Simulation summary

Compound & Symmetry & Case & expt. & Method & Remark & Result \\
\hline
monoclinic MoO2 & P21/c & - & - & optB88-vdW & - & magnetic moment 0.0 μB per atom \\
fluorite-type CoSi2 & Fm-3m & - & formation enthalpy = -23.6 kcal/mol (CaF2 type, 298 K) & LAK & - & formation energy -0.1 eV per atom \\
hcp holmium & #194 & - & a = 3.58, c = 5.62 Å (293 K) & DFT (PBE) & - & lattice constant a 3.602 Å; lattice constant c 5.591 Å \\
alpha-tungsten hexachloride & - & - & a = 6.088, c = 16.68 Å (α) & PBE+U & - & lattice constant a 6.929 Å; lattice constant c 18.211 Å \\
spinel MnCr2S4 & Fd-3m & - & - & OFR2 & - & formation energy -0.9 eV per atom \\
rhombohedral BFO & #161 & - & - & r2SCANh & - & formation energy -1.5 eV per atom \\
YAu$_{2}$ & #139 & - & a = 3.691, c = 8.959 Å (MoSi2 type) & MS2 & - & lattice constant a 3.690 Å; lattice constant c 8.979 Å \\
Na2Ga2GeS6 & Fdd2 & on the r2SCAN structure & band gap = 3.29 eV (orthorhombic) & r2SCANh & - & calculated band gap 3.9 eV \\
CsGdZnTe$_{3}$ & #63 & - & a = 4.416, b = 16.715, c = 11.699 Å (153 K, X-ray diffraction, on the paper's own axes) & DFT (PBE) & - & lattice constant a 4.471 Å; lattice constant b 17.322 Å; lattice constant c 11.839 Å \\
olivine-type cadmium orthogermanate & - & - & a = 11.12, b = 6.57, c = 5.19 Å (diffraction, on the paper's own axes) & rVV10 & - & lattice constant a 11.317 Å; lattice constant b 6.689 Å; lattice constant c 5.306 Å \\
TbFeO3 & Pnma & - & - & RPBE & of the electrons alone, at long wavelengths & refractive index 3.14; birefringence 0.150 \\
half-Heusler TiNiSb & - & - & - & AM05 & - & magnetic moment 0.0 μB per atom \\
KEuGeS$_{4}$ & #4 & - & - & DFT (r2SCAN) & - & magnetic moment 0.9 μB per atom \\
MoOCl$_{2}$ (molybdenum oxydichloride) & #12 & - & - & r2SCAN0 & - & spin moment of Mo 1.01 μB \\
CeB$_{4}$ (cerium tetraboride) & #127 & - & volume = 10.62 Å³/atom (diffraction) & rev-vdW-DF2 & - & volume 10 Å³ per atom \\
CrB-type NbB & Cmcm & - & a = 3.296, b = 8.722, c = 3.165 Å (polycrystal, 295 K, powder X-ray diffraction, on the paper's own axes) & r2SCAN0 & - & lattice constant a 3.277 Å; lattice constant b 8.699 Å; lattice constant c 3.157 Å \\
Ca$_{2}$N (dicalcium nitride) & #166 & - & - & r2SCAN+rVV10 & - & elastic constant C33 59.4 GPa; elastic constant C44 3.5 GPa; elastic constant C66 39.4 GPa \\
dimorphite (tetraarsenic trisulfide) & #62 & - & - & BEEF-vdW & - & elastic constant C33 5.8 GPa; elastic constant C44 2.6 GPa; elastic constant C66 2.7 GPa \\
zinc aluminate spinel & #227 & - & shear modulus = 95.1 GPa (gahnite, Voigt-Reuss-Hill average, Brillouin scattering), Young's modulus = 242 GPa (spinel, ceramic, fully dense), C11 = 295 GPa (spinel, single crystal, 298 K, Brillouin scattering), C12 = 163 GPa (spinel, single crystal, 298 K, Brillouin scattering) & r2SCAN+D4 & - & isotropic shear modulus 111 GPa; isotropic Young's modulus 283 GPa; isotropic Poisson's ratio 0.281; elastic constant C11 310 GPa; elastic constant C12 170 GPa; elastic constant C13 170 GPa \\
Co2Si & Pnma & - & a = 4.906, b = 3.729, c = 7.09 Å (powder, Guinier X-ray diffraction, on the paper's own axes) & DFT (r2SCAN) & - & lattice constant a 4.859 Å; lattice constant b 3.707 Å; lattice constant c 6.968 Å \\
B1 rubidium fluoride & - & - & static permittivity = 5.99 (4.2 K) & revPBE & - & static dielectric constant 9 \\
Rh2O3 & R-3c & - & a = 5.11, c = 13.82 Å (corundum type) & r2SCAN0 & - & lattice constant a 5.090 Å; lattice constant c 13.795 Å \\
tetragonal sodium thiophosphate & - & - & highest zone-centre phonon = 570 cm⁻¹ (powder, 100 K, Raman) & PBEsol, harmonic, on the crystal relaxed again in that & without LO-TO splitting & highest zone-center phonon 551 cm⁻¹ \\
K2AgVS4 & Fddd & - & - & PBE0 & - & calculated band gap 3.1 eV \\
NaCl-type ytterbium monophosphide & - & - & bulk modulus = 104 GPa (295 K, synchrotron powder X-ray diffraction under pressure) & DFT (PBEsol) & - & bulk modulus 73 GPa \\
ZnSc2S4 & Fd-3m & on the r2SCAN structure & band gap = 2.07 eV (powder, diffuse reflectance) & G₀W₀@r2SCAN & - & calculated least direct gap 2.07 eV \\
H$_{4}$B$_{2}$O$_{4}$ (hypodiboric acid) & #14 & - & - & DFT-LDA & - & lattice constant a 6.897 Å; lattice constant b 7.401 Å; lattice constant c 6.819 Å; cell angle β 114.80 degrees \\
K3SmGa3B12S12I & P6322 & - & - & DFT (PBEsol) & - & formation energy -0.8 eV per atom \\
MnGeP2 & I-42d & - & - & revPBE+D3 & D3 may have made this false & spin moment of Mn 3.23 μB \\
ZnTe & F-43m & - & volume = 28.08 Å³/atom (diffraction) & r2SCAN+D4 & - & volume 28 Å³ per atom \\
PrNi$_{5}$ & #191 & - & - & DFT-LDA & 4f moments left out & magnetic moment 0.1 μB per atom \\
BaV$_{6}$O$_{11}$ & #194 & - & - & DFT (r2SCAN) & - & elastic constant C33 290 GPa; elastic constant C44 96.9 GPa; elastic constant C66 89.5 GPa \\